DFT results

Crystal & Space group & Method & Shear modulus [GPa] & Young's modulus [GPa] & experimental value \\
\hline
hexagonal CePdIn & P6̄2m & PBE & 31.4 & 83 & - \\
tetragonal CuO & I4/mmm & PBE & 33 & 87 & CuO (C2/c): shear modulus 47 GPa (polycrystal, measured elastic data extrapolated to full density), Young's modulus 125 GPa (polycrystal, measured elastic data extrapolated to full density) \\
triclinic Li₂VIO₇ & P1̄ & r2SCAN+U & 22 & 57 & - \\
LiCuAl2 & Fm-3m & PBE & 39 & 101 & - \\